Computed values

| Crystal | Space group | System | Method | Remark | Result | expt. |
|---|---|---|---|---|---|---|
| LiTiIrSn | F-43m | - | HSE06 | - | median energy of the optical transitions 4.288 eV | - |
| ordered LaTe0.75S0.25 | R-3m | (11-20) facet, 6.5 Å film | r²SCAN+rVV10 | - | work function 2.64 eV | - |
| Sb2Ge2O7 | C2/m | - | PBEsol | - | hole mass (harmonic mean over directions) 1.333 m_e | - |
| TaFeGe | Pnma | (010) surface, 7.6 Å film | PBEsol | - | surface energy 2.58 J/m² | - |
| ordered Hf0.5Ti0.5O2 | I4_1md | - | HSE06 | - | volume 11.4 Å³ per atom | - |
| Sc3ZnS | Cmcm | - | PBEsol | - | elastic Debye temperature 416.1 K | - |
| RuIr3 | R-3m | (11-20) facet, 12.1 Å film | rMS-RPBEl | - | density of states within about 0.2 eV of the Fermi level 1.209 states/eV per atom | - |
| ordered Hg0.5Zn0.5S | I-42d | Ga substituting for Zn, 1 in 8 | r2SCAN | - | substitution energy 0.94 eV | - |
| Zr5RuSb3 | P63/mcm | neutral Ru-on-Zr antisite (7-fold site), 36-atom cell, from the pure elements | r2SCAN | - | formation energy 1.35 eV | - |
| Ba2TlPCl2 | P-6m2 | (11-20) facet, 6.7 Å film | r2SCAN | - | surface energy 0.44 J/m² | - |
| ZrRuAl | P-62m | (10-10) facet, 21.0 Å film | MS-B86bl | doubtful: it includes the strain energy of another functional's geometry | surface energy 1.89 J/m² | - |
| SnGe11 | C222 | neutral Ge vacancy (site 5 of 5), 24-atom cell, Sn-rich | HSE06 | doubtful: it includes the strain energy of another functional's geometry | formation energy 2.90 eV | - |
| MnNi3Zn2 | P-3m1 | - | MACE-MPA-0 (machine-learned potential) | without LO-TO splitting | highest zone-center phonon 233 cm⁻¹ | - |
| TiS2I2 | - | two-dimensional (2D) nanosheet | HSE12 | - | ionization energy 6.63 eV | - |
| Hf2ZrPd9 | P4/mmm | - | vdW-DF3-opt2 | doubtful: the average over energy may be far from the value at the Fermi level itself, and can even change the other way | density of states within about 0.4 eV of the Fermi level 0.651 states/eV per atom | - |
| TiCoAl | Cmcm | (001) facet, 6.0 Å film | r2SCAN | - | work function 4.21 eV | - |
| HfPd6Zn5 | Cmmm | (010) facet, 6.0 Å film | r2SCAN | - | surface energy 1.47 J/m² | - |
| YAuGa6 | P4/mmm | Pt substituting for Au, 1 in 4 | SOGGA11 | - | density of states within about 0.4 eV of the Fermi level 0.285 states/eV per atom | - |
| Ba3In2O6 | I4/mmm | - | PBEsol | - | theoretical widest gap near the Fermi level 0.954 eV; theoretical gap between filled and empty levels 0.954 eV | band gap = 2.8 eV (tetragonal, powder) |
| Cs5AgO2Te | P4/mmm | - | rMS-RPBEl | doubtful | hole mass (harmonic mean over directions) 1.783 m_e | - |
| ordered In0.4Ga0.2Al0.4As | Imm2 | (010) facet, 4.1 Å film | HSE06 | - | mean distance to the nearest neighbour 2.444 Å; distance between the film's outermost nuclei 3.321 Å; shortest distance between two atoms 2.392 Å | - |
| CdSn2I6 | C2/m | two-dimensional (2D) nanosheet, 2 layers | LDA | - | ionization energy 6.00 eV | - |
| ordered Zn0.5Cd0.5N6 | P1 | - | HSE06 | - | theoretical band gap 4.53 eV | - |
| AlGeTe3 | Cmc2_1 | two-dimensional (2D) nanosheet, 2 layers | vdW-DF2 | - | density of states within about 0.2 eV of the Fermi level 0.469 states/eV per atom | - |